Simulation summary

According to PET-OMat-S (machine-learned potential), Mn3ZnCo2Ga2N2 [Fmmm] has a Voigt–Reuss–Hill shear modulus of 41.51 GPa, a VRH-averaged elastic modulus E of 111.3 GPa and a frequency of the highest optical mode at Γ in the computed cell of 643.5 1/cm.

According to MACE-MPA-0 (machine-learned potential), W2Ta2S3Se5 [P3m1] (remark: doubtful: it includes the strain energy of another functional's geometry) has a ΔE_f of -0.75 eV/atom.

At the DFT-PBEsol level, a neutral O vacancy (V_O) (site 1 of 4) in MgZn2O3 [R3] (24-atom cell, μ_i = μ_i(pure element)) shows a formation energy of 3.85 eV.

According to HSE03, a freestanding sheet of GeTiO3 has an E_vac − E_CBM of 3.71 eV.

At the PBE+D3(BJ) level, 6H-CdI2 [P3m1] shows a mean atomic volume of 35.4 Å³ per atom. As measured, CdI2 (R-3m) has a volume of 35.47 Å³/atom (diffraction).

At the DFT-PBEsol level, the (001) surface of RuCo6 [C2/m] (16.4 Å film) shows an average nearest-neighbor distance ⟨d_NN⟩ of 2.417 angstrom, a vertical distance between the film's topmost and bottommost nuclei of 15.46 angstrom and a shortest interatomic distance d_min of 2.374 angstrom.

According to optB88-vdW, a freestanding sheet of SnSb2S2Te2 [R3m] (layer count 2) (remark: doubtful) has an E_vac − E_CBM of 3.44 eV.

At the vdW-DF-cx level, a neutral vanadium vacancy (Vac_V) in V2H (divanadium hydride) [I4_1/amd] (24-site supercell, μ_H at the H-rich limit) (remark: doubtful: it includes the strain energy of another functional's geometry) shows a formation energy of 2.53 eV.

At the DFT-PBEsol level, a neutral Si vacancy in MoMn2Si [Fm-3m] (32-atom cell) (remark: doubtful: the average over energy may be far from the value at the Fermi level itself, and can even change the other way) shows a spin polarisation of the electronic states near the Fermi level of -27.89 %.

According to GFN1-xTB (tight binding), a neutral Ru vacancy in hcp Ru [P63/mmc] (36-atom cell, from the pure elements) has a formation energy of 0.83 eV.

At the DFT-PBE level, ordered In0.5Al0.5N [Cm] (remark: doubtful) shows an orientationally averaged effective hole mass (harmonic average) of 0.494 m₀.

At the DFT (LDA) level, a PtPdNi2Si2(11-20) slab [P3m1] (7.7-Å-thick slab) shows a workfunction of 5.14 eV.

At the DFT-r2SCAN level, a freestanding sheet of TiS2 (titanium disulfide) [P-3m1] (layer count 2) (remark: doubtful) shows a density of states within about 0.2 eV of the Fermi energy of 0.079 states/eV per atom.

According to PBE0@PBE, an ordered Ba0.5Ca0.5F2(11-20) slab [R-3m] (4.1-Å-thick slab) has an IP of 9.04 eV.

According to DFT-PBEsol, a neutral Li vacancy (V_Li) (site 1 of 3) in Li5TaO5 [C2/m] (33 atoms/cell) has a total magnetic moment per cell of 0.998 μ_B and a maximum local spin moment of 0.114 μ_B.

According to PET-MAD-S 1.6 (machine-learned potential), ThSb2 (thorium diantimonide) [P4/nmm] has a mean atomic volume of 29.4 Å³ per atom. Experiment gives ThSb2 (P4/nmm) a volume of 28.97 Å³/atom (diffraction).

According to DFT-PBE, the (100) surface of HfO2 [P42/nmc] (3.6 Å film) has an E_vac − E_CBM of 2.17 eV. In the lab, HfO2 (phase not stated) shows an electron affinity of 2.7 eV.

At the PET-MAD-S 1.6 (machine-learned potential) level, Ga substituting for Sn (site 1 of 3) in Sn3GeO8 [Pmmm] (1 in 6) shows a ΔE_sub of 1.63 eV.

At the rev-vdW-DF2 level, Mo-site Nb (Nb_Mo) in TiMoSi4 [F222] (1 out of 6) shows a density of states within about 0.4 eV of the Fermi energy of 0.351 states/eV per atom.

According to DFT-r2SCAN, a C49 zirconium disilicide(001) slab (7.3-Å-thick slab) (remark: doubtful) has a density of states within about 0.2 eV of the Fermi energy of 0.357 states/eV per atom.

At the DFT-PBEsol level, an InAl2P2As(100) slab [Imm2] (6.0-Å-thick slab) shows an E_vac − E_CBM of 4.97 eV.

According to DFT-r2SCAN, the (001) surface of ThPd [Pnma] (8.7 Å film) (remark: doubtful) has a density of states within about 0.2 eV of the Fermi energy of 1.035 states/eV per atom.

According to SevenNet-l3i5 (machine-learned potential), Ni2GaBi [Pmc2_1] has a mean atomic volume of 16.7 Å³ per atom.

According to MACE-MPA-0 (machine-learned potential), ferroelectric LiNbO3 [R3c] has a mean atomic volume of 11.2 Å³ per atom. Experimentally, it has a volume of 10.63 Å³/atom (293 K, diffraction).